Simulation summary

rhombohedral In$_7$PAs$_5$Sb [#160] by PET-OMAD-S (machine-learned potential) (remark: without LO-TO splitting) => highest zone-center phonon 308 cm-1
zinc-blende Si$_{0.5}$Ge$_{0.5}$ [#216], P = 2 GPa by Tersoff (force field) (remark: without LO-TO splitting) => highest zone-center phonon 460 cm-1 [lab value: Si0.5Ge0.5 (diamond-type random alloy, Fd-3m): highest zone-centre phonon 490 cm⁻¹ (film, 300 K, Raman scattering)]
LuPO4 [I41/amd], on the lattice of LaPO4 by PBE (remark: without LO-TO splitting) => highest zone-center phonon 906 cm-1
trigonal ordered Si$_{0.1875}$Ge$_{0.8125}$ [#156] by PET-OMat-S (machine-learned potential) (remark: without LO-TO splitting) => highest zone-center phonon 378 cm-1
tetragonal SrSn$_2$O$_3$ [#129] by LDA (remark: without LO-TO splitting) => highest zone-center phonon 485 cm-1
trigonal TiSiC$_2$ [#156] by PET-OMAD-S (machine-learned potential) (remark: without LO-TO splitting) => highest zone-center phonon 820 cm-1
Ba2SnTi3O9 [P4/mmm] by PBEsol (remark: without LO-TO splitting) => highest zone-center phonon 718 cm-1
NbSSe, sheet, +1.5% biaxial strain in its plane by PBE (remark: without LO-TO splitting) => highest zone-center phonon 350 cm-1
zinc-blende boron nitride, -1.5% [111] uniaxial strain by PBE+D4 (remark: without LO-TO splitting) => highest zone-center phonon 1091 cm-1 [lab value: unstrained BN (zinc blende (cubic), F-43m): highest zone-centre phonon 1056 cm⁻¹ (Raman scattering)]
WC-type niobium nitride [#187], biaxial ε$_∥$ = +2.25%, (0001) plane by SevenNet-0 (machine-learned potential) (remark: without LO-TO splitting) => highest zone-center phonon 551 cm-1
hexagonal ordered Hf$_{0.5}$Zr$_{0.5}$ [#187], under biaxial strain of +3% in the (0001) plane, other dimensions fixed by PET-MAD-S 1.6 (machine-learned potential) (remark: without LO-TO splitting) => highest zone-center phonon 125 cm-1
sulvanite-type copper tantalum selenide by r2SCAN (remark: without LO-TO splitting) => highest zone-center phonon 280 cm-1
wurtzite indium nitride [#186] by PET-MAD-S 1.6+D3(BJ) (machine-learned potential) (remark: without LO-TO splitting) => highest zone-center phonon 579 cm-1 [lab value: InN (F-43m): highest zone-centre phonon 457 cm⁻¹ (film, Raman scattering)]
orthorhombic KAu$_2$Br$_3$ [#63] by PET-OMAD-S (machine-learned potential) (remark: without LO-TO splitting) => highest zone-center phonon 242 cm-1
trigonal SnSi$_2$C$_3$ [#156], under biaxial strain of -3% in the (0001) plane, other dimensions fixed by PBE (remark: without LO-TO splitting) => highest zone-center phonon 907 cm-1
trigonal ordered Sn$_{0.25}$Ge$_{0.75}$ [#156] by GFN1-xTB (tight binding) (remark: without LO-TO splitting) => highest zone-center phonon 240 cm-1